Simulation summary

Sr2NbTiO6 [P4/mmm], +2.25% shear strain between [110] and [001] | GGA-PBE | average DOS within approximately ±0.2 eV of the Fermi level 0.183 states/eV per atom
Al2CuTa [I4/mmm] | PET-OMat-S (machine-learned potential) | volume per atom 15 Å³ per atom
WSeO6 [P4cc] | PW91 (remark: doubtful: it includes the strain energy of another functional's geometry) | formation energy -0.8 eV per atom
SnFeS3 [R3m] | r2SCAN+rVV10 (remark: not the ground state) | average DOS within approximately ±0.2 eV of the Fermi level 0.451 states/eV per atom | DOS spin polarization near EF -60.69 % | largest local spin magnetic moment μ_spin 1.611 μB
MgNaHBr2 [Pmmm] | r²SCAN | theoretical band gap 4.4 eV
Al5P3As2 [I-4m2] | PET-OMat-S+D3(BJ) (machine-learned potential) | volume per atom 21 Å³ per atom
Sb [P63/mmc] | PBEsol+D3(BJ) | Fermi velocity averaged over the Fermi surface 11.07 10⁵ m/s
Pb2SeTe [R-3m] | mBJ | theoretical band gap 1.1 eV; vs experimental value: PbSe0.5Te0.5 (alloy, Fm-3m): band gap = 0.3 eV (300 K, optical gap)
Ni3Pt [Cmmm], applied [010]–[100] shear of +1.5% | GGA-PBEsol | net spin moment 0.5 μB/atom; vs experimental value: unstrained Ni0.75Pt0.25 (alloy): saturation moment per atom = 0.44 μB
SiGe [R-3m], (10-10) in-plane biaxial strain of +1% | LDA | theoretical band gap 0.2 eV; vs experimental value: Si0.5Ge0.5 (alloy, amorphous): optical gap = 1.45 eV (film, hydrogenated a-Si,Ge:H, about 50 at.% Ge, glow discharge, Tauc plot)
SnHfO4 [P-4m2], at 20 GPa | GW (G0W0@PBEsol) | theoretical band gap 3.6 eV
Ni2CoSi6 [P-3m1], -1.2% strain applied along the [0001] axis | GGA-PBEsol | average DOS within approximately ±0.2 eV of the Fermi level 0.173 states/eV per atom | stress along the uniaxial loading direction (positive for tension) -3.876 GPa
HgCdTe2 [P4/mmm], +0.75% strain applied along the [001] axis | r²SCAN | average DOS within approximately ±0.2 eV of the Fermi level 0.417 states/eV per atom
Mn3Co2Ni7 [P2/m], +0.8% biaxial strain in the (001) plane | MEAM (force field) | E_strained − E_unstrained 1.361 meV per atom | average in-plane stress (tensile positive) 2.401 GPa
PtNbS2Se2 [Imm2] | MACE-MPA-0 (machine-learned potential) | min. optical phonon freq. at Γ (imag. as negative) 48.68 cm^-1
Al6NbTi [Cmmm] | GGA-PBE | formation energy -0.4 eV per atom
MgSnO2 [P21/m], +0.5% uniaxial strain along [010] | GGA-PBEsol | cell length a 4.977 angstrom | b lattice parameter 3.526 angstrom | c lattice constant 7.457 angstrom | ρ 4.563 g cm⁻³ | mean NN distance 2.035 angstrom | minimum first-shell distance around Mg 1.994 angstrom
AlB3P4 [P-43m] | r²SCAN | harmonic average of the effective mass of holes over crystal directions 0.284 m_0
Cr2Fe2BaO8 [R-3] | r²SCAN | largest local spin magnetic moment μ_spin 4.030 μB
Ag3Ni2In [P-6m2], +1% biaxial strain in the (0001) plane | r²SCAN | cell length a 2.929 angstrom | c lattice constant 12.89 angstrom | ρ 9.637 g cm⁻³ | mean NN distance 2.690 angstrom | minimum first-shell distance around In 2.629 angstrom | first-shell In bond distance (max.) 2.929 angstrom
ZnNiBi2 [P-3m1] | WC | average DOS within approximately ±0.2 eV of the Fermi level 0.460 states/eV per atom | Fermi velocity averaged over the Fermi surface 6.220 10⁵ m/s
CoCsAsO4 [Pna21] | PBE+U | theoretical gap between occupied and unoccupied bands at the sampled k-points (may overestimate the band gap, reported as 0 below 0.1 eV) 2.63 eV
SrMg2Co9 [P63/mmc] | GGA-PBE | largest local spin magnetic moment μ_spin 1.710 μB
TiC [P63/mmc] | GGA-PBEsol (remark: doubtful: it includes the strain energy of another functional's geometry) | energy relative to the rock-salt phase 303.3 meV per atom
SbAlP2 [P-4m2] | MACE-MPA-0 (machine-learned potential) | volume per atom 25 Å³ per atom
MnGeN2 [P3m1], +2% biaxial strain in the (0001) plane, other dimensions held | GGA-PBE (remark: not the ground state; doubtful) | net spin moment 0.8 μB/atom
CSi9 [Cm], -2.4% uniaxial strain along [001] | PW91 | average DOS within approximately ±0.2 eV of the Fermi level 0.035 states/eV per atom
GaZn2Mg6N [P4/mmm] | PET-OMat-S (machine-learned potential) | formation energy 0.1 eV per atom
Mn2Tl7RbO6 [C2/m] | PBE+U | cell length a 11.24 angstrom | b lattice parameter 5.093 angstrom | c lattice constant 12.71 angstrom | lattice angle β of the conventional cell 100.8 deg
ZrMgAs2 [R-3m] | GGA-PBE | average DOS within approximately ±0.2 eV of the Fermi level 0.205 states/eV per atom | Fermi velocity averaged over the Fermi surface 5.660 10⁵ m/s
BiPtBa [P213] | GGA-PBEsol | volume per atom 31 Å³ per atom
HfSnS2Se2, sheet, +2% uniaxial strain in its plane, at right angles to a shortest lattice vector, other dimensions held | MS2 (remark: doubtful) | CBM depth below vacuum 6.2 eV